C1 La1 Ni4 (space group P6/mmm) by DFT (PBE) -> volume 13 Å³/atom
Au2 Ba3 (space group R-3), pressurized to 1 GPa by DFT (PBEsol) -> lattice constant a 9.803 Å, lattice constant c 18.66 Å, density 7.754 g/cm³, mean distance to the nearest neighbour 3.271 Å, shortest distance from Ba to its first shell of neighbours 3.244 Å, longest distance from Ba to its first shell of neighbours 3.913 Å
HfNiSi (space group F-43m), +0.75% uniaxial strain along [001] by DFT (PBEsol) -> volume 16 Å³/atom
Ag1 I1 O4 (space group I-42m), biaxially strained by -1% in the (001) plane by MACE-MPA-0+D3(BJ) (machine-learned potential) (remark: doubtful: it relaxed to a cell whose proportions differ from the given one's by over 8%) -> energy relative to the unstrained cell 0.129 meV/atom, mean in-plane stress, positive in tension -0.144 GPa
ordered Ge0.875Sn0.125 (space group P3m1) by GFN1-xTB (tight binding) -> computed band gap 0.0 eV [experimental value: Ge0.875Sn0.125 (alloy, Fd-3m): band gap = 0.49 eV (film, 4 K, photoluminescence peak)]
wurtzite ZnS (space group P63mc), -2% uniaxial strain along [11-20] by HSE06@PBE -> computed smallest direct gap 3.396 eV [experimental value: unstrained ZnS (2H, P63mc): band gap = 3.91 eV (2 K, gap at Gamma)]
Ge2 Sc2 Te5 (space group P-3m1) by rVV10 -> formation energy -0.7 eV/atom
Nd1 Pd2 Si2 (space group I4/mmm) by SevenNet-0 (machine-learned potential) -> volume 18 Å³/atom
Mo1 S2 Ta1 Te2 (space group P-6m2), under uniaxial strain of -1.6% in the [0001] direction by DFT (LDA) -> volume 20 Å³/atom
H2 Nb1 O6 Ta1 (space group C2/c) by MACE-MPA-0 (machine-learned potential) (remark: without LO-TO splitting) -> highest zone-center phonon 2967 cm-1
Br3 Cu6 N1 (space group Fm-3m) by PET-OMat-S (machine-learned potential) (remark: without LO-TO splitting) -> highest zone-center phonon 562 cm-1
h-scandium mononitride, starting from the P63/mmc structure by PBE0 -> computed band gap 2.2 eV [experimental value: ScN (Fm-3m): band gap = 0.9 eV]
Cu1 Ga1 Ni4 Se8 (space group F-43m) by DFT (PBEsol) -> formation energy -0.3 eV/atom
WMoSi4 (space group P2), -3% biaxial strain in the (001) plane by DFT (r2SCAN) (remark: doubtful: it includes the strain energy of another functional's geometry) -> energy relative to the unstrained cell 46.42 meV/atom
Cd2Sc2InGaO8 (space group C2/m), -3% biaxial strain in the (010) plane by SCAN -> electron effective mass 0.27 m_e
Ga3 N2 Sb1 (space group P3m1), biaxially strained by +1.5% in the (0001) plane by r2SCAN+rVV10 -> volume 17 Å³/atom
Co1 Se4 V2 (space group C2/m), under uniaxial strain of -1% in the [100] direction by rev-vdW-DF2 -> density of states within about 0.2 eV of the Fermi level 0.739 states/eV per atom
fluorite-type cobalt disilicide (space group Fm-3m), biaxially strained by -2.25% in the (111) plane by GFN1-xTB (tight binding) -> energy relative to the unstrained cell 9.696 meV/atom, mean in-plane stress, positive in tension -5.120 GPa
ordered Ge0.25Si0.75 (space group P-4m2) by GFN1-xTB (tight binding) -> elastic constant C44 51.77 GPa, Poisson's ratio (Hill average) 0.277, Vickers hardness (empirical estimate) 6.422 GPa, longitudinal speed of sound in a polycrystal 6.904 km/s, transverse speed of sound in a polycrystal 3.837 km/s, elastic Debye temperature 450.4 K
C2 Hf1 W1 (space group P4/mmm) by PET-MAD-S 1.6 (machine-learned potential) -> lowest optical phonon at the zone centre (negative if imaginary) 103.8 cm⁻¹
As (arsenic) (space group Im-3m), pressurized to 0.5 GPa by SCAN -> density of states at the Fermi level 0.475 states/eV per atom, mean Fermi velocity 15.63 10⁵ m/s
Hf3 N8 Sn3 (space group R-3m) by DFT (LDA) (remark: doubtful: the gap is so narrow that the bands may be crossed or inverted) -> computed smallest direct gap 0.065 eV
NiPSe3 (nickel phosphorus triselenide) (space group R3), biaxially strained by +1.5% in the (0001) plane by rev-vdW-DF2 (remark: doubtful: the gap is so narrow that the bands may be inverted) -> hole mass (harmonic mean over directions) 0.837 m_e
ordered InP0.5Sb0.5 (space group P-4m2), shear strain of +1.2% between the [100] and [001] directions by DFT (PBEsol) (remark: without LO-TO splitting) -> highest zone-center phonon 276 cm-1